Compound	Symmetry	System	Method	Remark	Result	measured
YNbSe4	C2/c, monoclinic	-	DFT-LDA	-	electronic DOS in a window of about ±0.4 eV centered on the Fermi energy 0.153 states/eV per atom	-
NiPt3Cu8	P-3m1, trigonal	-	r2SCAN meta-GGA	-	lowest zone-centre optic mode frequency (negative when imaginary) 83.26 cm-1	-
Li4GaBr5	I4/m, tetragonal	-	TASK	-	me* 0.37 m_0	-
A15 Mo3Ga	-	-	GGA-PBEsol	-	Poisson's ratio νH in the Hill approximation 0.282; longitudinal sound speed in the polycrystalline material 6.481 km s⁻¹; polycrystalline transverse sound velocity 3.573 km s⁻¹; Debye temperature derived from elastic moduli 482.5 K	-
β-PbO	Pbcm, orthorhombic	-	rVV10	-	mean atomic volume 20.0 Å³ per atom	volume 19.30 Å³/atom (diffraction)
ordered SrAgP0.5As0.5	P-6m2, hexagonal	external pressure of 1 GPa	r2SCAN0	-	calculated minimum direct energy gap 1.639 eV	-
ScTe	P63/mmc, hexagonal	(0001) biaxial strain, ε = +1.6%	HSE06 hybrid DFT	-	mean atomic volume 25.3 Å³ per atom	unstrained ScTe (P63/mmc): volume 24.71 Å³/atom (293 K, diffraction)
Ag2FeSnS4	Fmm2, orthorhombic	-	HISS	-	calculated E_gap 2.31 eV	-
TaV5Sn6	Immm, orthorhombic	-	WC	-	calculated E_gap 0.00 eV	-
Ta4NbW	C2/m, monoclinic	-	r2SCAN meta-GGA	-	mean atomic volume 17.6 Å³ per atom	-
Ga2BP3	I-4m2, tetragonal	-	GGA-PBEsol	-	me* 0.33 m_0	-
YInSb2S8	C2/m, monoclinic	-	SevenNet-l3i5+D3(BJ) (machine-learned potential)	doubtful: it relaxed to a cell whose proportions differ from the given one's by over 8%	mean atomic volume 22.0 Å³ per atom	-